Calculated properties

B2 RuGa (space group Pm3̄m); PBEsol; volume: 13.4 Å³/atom [experiment: volume = 13.64 Å³/atom (diffraction)]
Ni3Cu3Sn2 (space group Amm2); PBE; longest distance from Ni to its first shell of neighbours: 2.841 Å
B2 ZrRu, under biaxial strain of -2.4% in the (001) plane; LDA; density of states within about 0.2 eV of the Fermi level: 0.357 states/eV per atom; mean Fermi velocity: 6.833 10⁵ m/s; energy relative to the unstrained cell: 24.68 meV/atom; mean in-plane stress, positive in tension: -10.36 GPa
fcc Cu; PBE; volume: 12.1 Å³/atom [experiment: volume = 11.83 Å³/atom (diffraction)]
NaLaTi2O6 (space group Pmm2), at 7.5 GPa; LDA (remark: doubtful); hole mass (harmonic mean over directions): 1.176 m_e
tetragonal ScCo₆InN₂ (space group P4/mmm); PBEsol; density of states within about 0.2 eV of the Fermi level: 0.652 states/eV per atom; spin polarisation near the Fermi level: -19.19 %; largest spin moment on one atom: 0.911 μB
tetragonal MnCoNi₆ (space group P4/mmm), under biaxial strain of +0.8% in the (001) plane; PBEsol; volume: 10.7 Å³/atom
Hf3Ni2Si3 (space group Cmcm), +1% biaxial strain in the (001) plane; PET-OMat-S (machine-learned potential); volume: 15.5 Å³/atom [experiment: unstrained Hf3Ni2Si3 (Cmcm): volume = 15.35 Å³/atom (diffraction)]